1. LuCu2Si2 [I4/mmm], on the lattice of CaCu2Si2: DFT (LDA) density of states within about 0.2 eV of the Fermi energy 0.242 states/eV per atom
2. Li2F3 [No. 167]: DFT-PBEsol formation energy -2.19 eV per atom
3. B2 RhAl [No. 221], at 5 GPa: DFT-PBEsol density of states within about 0.2 eV of the Fermi energy 0.251 states/eV per atom, Fermi-surface average of vF 5.937 10⁵ m/s, melting temperature 2923 K [measured: RhAl (Pm-3m) at ambient pressure: melting point = 2333 K (phase-diagram study by thermal analysis)]
4. Ba2SrTi3O9 [P4/mmm], +1% uniaxial strain along [001]: DFT-PBE a 3.982 Å, c-axis lattice parameter 12.10 Å, mass density 5.627 g cm⁻³, average distance from each atom to its closest neighbor 2.154 Å, min. O–1NN distance 1.962 Å, longest O bond length in the first coordination shell 2.047 Å